DFT results

Q: What does vdW-DF2 give for orthorhombic FeRu in Cmmm, No. 65?
A: The magnetic moment is 1.5 μB per atom.

Q: What does DFT-LDA give for tetragonal Ni6FeMn in P4/mmm, No. 123 (external pressure of 10 GPa)?
A: The magnetic moment is 1.1 μB per atom.

Task: estimate the DFT (PBEsol) result for sarcopside-type Ni3P2O8 (uniaxially strained by +3% along [010]).
Answer: magnetic moment 0.5 μB per atom

Task: estimate the DFT (PBEsol) result for monoclinic MnMo3N4 in P2/m, No. 10.
Answer: magnetic moment 0.2 μB per atom

Q: What does DFT (PBE) give for tetragonal FeNi in P4mm, No. 99?
A: The magnetic moment is 1.6 μB per atom.
When FeNi (alloy, Fm-3m) is measured, the saturation moment per atom is 1.64 μB (magnetic induction).

Task: estimate the r²SCAN+rVV10 result for tetragonal InMn2NaS4 in I-42m, No. 121.
Answer: magnetic moment 0.0 μB per atom

Q: What does DFT-LDA give for monoclinic VZrSe2Te2 in Pm, No. 6?
A: The magnetic moment is 0.2 μB per atom.

Task: estimate the DFT (PBE) result for orthorhombic FeNi3 in Pmmn, No. 59 ((001)-plane biaxial strain: +2%).
Answer: magnetic moment 1.2 μB per atom
As measured, unstrained Fe0.25Ni0.75 (Pm-3m) has a saturation moment per atom of 1.22 μB (single crystal, 300 K, atomically ordered, volume magnetization).

Q: What does PBE+U give for tetragonal VAgO2 in P4_12_12, No. 92?
A: The magnetic moment is 0.5 μB per atom.

Task: estimate the DFT (PBE) result for orthorhombic Fe2Co in Fmmm, No. 69 ((001)-plane biaxial strain: -3%).
Answer: magnetic moment 2.3 μB per atom

Task: estimate the SCAN result for CaCl2-type VO2.
Answer: magnetic moment 0.3 μB per atom

Task: estimate the PBE+U result for monoclinic V3Ag2Li4F18 in C2/m, No. 12.
Answer: magnetic moment 0.1 μB per atom

Task: estimate the DFT-LDA result for hexagonal VScO2Se2 in P-6m2, No. 187 (remark: doubtful).
Answer: magnetic moment 0.0 μB per atom

Q: What does DFT (PBE) give for tetragonal PdPtFe2 in P4/mmm, No. 123 ((100)-plane biaxial strain: -1%)?
A: The magnetic moment is 1.6 μB per atom.

Task: estimate the PW91 result for tetragonal MnLiKS2 in I-4m2, No. 119 (remark: not the ground state).
Answer: magnetic moment 1.0 μB per atom

Task: estimate the PBE+U result for orthorhombic W2GdLaN6 in Amm2, No. 38.
Answer: magnetic moment 0.7 μB per atom